Benchmark for SrHo2CuO5 (Pnma)

Volume
- calculated, r2SCAN+U: 13.05 Å³/atom
- calculated, r²SCAN: 13.03 Å³/atom
- experiment: 13.27 Å³/atom (diffraction)